Within TASK, AlGaP2 [P-4m2, tetragonal] is found to have a hole effective mass (harmonic mean over directions) of 0.313 m_0. Within PET-OMat-S (machine-learned potential), ScAlBN3 [P3m1, trigonal] is found to have a formation energy of -0.98 eV per atom. HfMoO5 [Pm, monoclinic] was studied in PBEsol (remark: doubtful), where its one-third of the trace of the high-frequency dielectric tensor equals 6.358 and its polarization-averaged long-wavelength refractive index equals 2.522. TaNb3N4 [Pmm2] was studied in PET-OMAD-S (machine-learned potential), where its modulus of rigidity (Hill average) equals 174.1 GPa and its E_Hill equals 437.6 GPa. Within PBE, RuAs4 [P21/c, monoclinic] (biaxially strained by -2% in the (100) plane) is found to have an E_strain of 9.369 meV atom⁻¹ and a mean biaxial stress (tension positive) of -3.911 GPa. PbMgSSe [R3m, rhombohedral] was studied in PBEsol, where its formation energy equals -0.91 eV per atom. NbTa2Si6 [C222, orthorhombic] (lattice fixed to that of NbV2Si6) was studied in rev-vdW-DF2, where its density of states within about 0.2 eV of the Fermi energy equals 0.355 states/eV per atom. HgZnSe2 [P3m1, trigonal] was studied in PBE+D3(BJ), where its lowest optical-branch frequency at the BZ center (negative for an imaginary mode) equals 26.12 cm^-1. Within PET-OMAD-S+D3(BJ) (machine-learned potential), In3GaTe4 [P3m1, trigonal] is found to have a modulus of rigidity (Hill average) of 15.26 GPa, an E_Hill of 39.30 GPa, a C11 of 56.11 GPa, a C12 of 23.46 GPa, a C13 of 17.63 GPa and a C33 of 49.73 GPa. Li4Cu4PAs3 [Amm2, orthorhombic] was studied in PBE, where its density of states within about 0.4 eV of the Fermi energy equals 0.330 states/eV per atom. Within LDA (VWN), CoS [P4/nmm, tetragonal] (lattice fixed to that of FeS) is found to have a net magnetization of 0.12 μB/atom. Within LAK, Li2AuSn [F-43m] is found to have a V/N of 17.7 Å³ per atom. In the lab, it shows a volume of 16.68 Å³/atom (diffraction).